{"formula": "PtPd2Se6", "sg": "R-3", "xc": "rev-vdW-DF2", "remark": "doubtful: it includes the strain energy of another functional's geometry", "formation enthalpy [eV atom⁻¹]": -0.31}
{"formula": "ZnCuAgSiSe4", "sg": "I-4", "xc": "r²SCAN", "hole effective mass mh* harmonically averaged over directions [m_e]": 0.301}
{"formula": "RbMgSb", "sg": "P4/nmm", "xc": "LDA", "electron band mass [m_e]": 0.27}
{"formula": "RaPdF6", "sg": "R-3m", "xc": "r²SCAN", "density [g cm⁻³]": 6.062, "mean distance to the closest neighbouring atom [Å]": 2.035, "lattice constant a [Å]": 7.599, "c-axis length [Å]": 7.336, "first-shell ⟨d⟩ at the F site [Å]": 1.916}
{"formula": "ZrBa2Li2Se3S2", "sg": "C2/m", "xc": "DD-r2SCANH", "calculated bandgap [eV]": 1.94}
{"formula": "W2MoSi", "sg": "Ama2", "case": "on the lattice of V2MoSi", "xc": "HSEsol", "calculated bandgap [eV]": 0.00}
{"formula": "PbNiCu2O4", "sg": "P2/m", "case": "fixed Cu2NiSnO4 cell", "xc": "PBEsol", "average DOS within approximately ±0.2 eV of the Fermi level [states/eV per atom]": 0.191, "degree of spin polarisation around EF [%]": 70.92, "maximum spin magnetic moment on a single atom [μB]": 1.425}
{"formula": "Bi2Mg2LiK", "sg": "P4mm", "xc": "LDA", "calculated smallest valence-to-conduction band gap at the same k-point [eV]": 0.422}
{"formula": "LaCu2Ga3", "sg": "P6/mmm", "case": "+0.8% biaxial strain in the (10-10) plane", "xc": "r2SCAN+SOC", "average DOS within approximately ±0.2 eV of the Fermi level [states/eV per atom]": 0.280, "E_strain [meV atom⁻¹]": 1.190, "average in-plane stress (tensile positive) [GPa]": 1.401}
{"formula": "SnCSi6", "sg": "P-42m", "xc": "r²SCAN", "remark": "without LO-TO splitting", "top zone-centre optical mode [cm^-1]": 558}
{"formula": "Ga5In2Sb7", "sg": "R3m", "xc": "PBEsol", "remark": "without LO-TO splitting", "top zone-centre optical mode [cm^-1]": 213}
{"formula": "SnCdPb3S5", "sg": "R3m", "case": "-1% axial strain in the [0001] direction", "xc": "r2SCAN+rVV10", "average volume per atom [A^3/atom]": 24.4}
{"formula": "Cs2NaFeCl6 double perovskite", "sg": "Fm-3m", "case": "+0.75% shear strain between [001] and [110]", "xc": "HSE06", "calculated bandgap [eV]": 3.11, "experimental value": "unstrained Cs2NaFeCl6 (Fm-3m): band gap = 2.07 eV"}
{"formula": "InGd2CaS", "sg": "P4/mmm", "xc": "SevenNet-0 (machine-learned potential)", "remark": "not the ground state; without LO-TO splitting", "top zone-centre optical mode [cm^-1]": 377}
{"formula": "CuC2N3", "sg": "Cmcm", "xc": "HSE06+D3(BJ)", "minimum optical phonon frequency ω_min at the Γ point (imaginary modes negative) [cm^-1]": 11.78}
{"formula": "GaInCu2Te4", "sg": "I-4", "case": "under biaxial strain of +2.25% in the (110) plane", "xc": "MACE-MPA-0 (machine-learned potential)", "E_strain [meV atom⁻¹]": 7.916, "average in-plane stress (tensile positive) [GPa]": 1.851}
{"formula": "ZnCuPdLa", "sg": "R3m", "case": "under biaxial strain of -1.2% in the (11-20) plane", "xc": "r²SCAN", "average volume per atom [A^3/atom]": 19.8}
{"formula": "Sn2HgPb3Te6", "sg": "Amm2", "xc": "rev-vdW-DF2", "average DOS within approximately ±0.4 eV of the Fermi level [states/eV per atom]": 0.305}
{"formula": "SnGe", "sg": "R-3m", "case": "under biaxial strain of +1% in the (0001) plane", "xc": "LDA", "average DOS within approximately ±0.2 eV of the Fermi level [states/eV per atom]": 0.187, "mean magnitude of the group velocity on the Fermi surface [10⁵ m/s]": 5.150}
{"formula": "In4Al4P3As5", "sg": "Cm", "xc": "PBE0", "average volume per atom [A^3/atom]": 24.4}
{"formula": "Be2ZnCdSe4", "sg": "Pc", "xc": "HSEsol", "calculated bandgap [eV]": 3.20}
{"formula": "BiAl2SbTe4", "sg": "P2/m", "case": "under an applied pressure of 2 GPa", "xc": "LDA", "calculated bandgap [eV]": 0.00}
{"formula": "Bi4S5Te", "sg": "C2/m", "xc": "r²SCAN", "average volume per atom [A^3/atom]": 31.6}
{"formula": "Mg5S4Te", "sg": "I-4m2", "case": "under biaxial strain of -2% in the (001) plane", "xc": "PBEsol", "minimum optical phonon frequency ω_min at the Γ point (imaginary modes negative) [cm^-1]": 43.59, "mean electronic dielectric constant ε∞": 4.542, "orientationally averaged refractive index in the long-wavelength limit": 2.131, "refractive index difference ne − no": -0.002}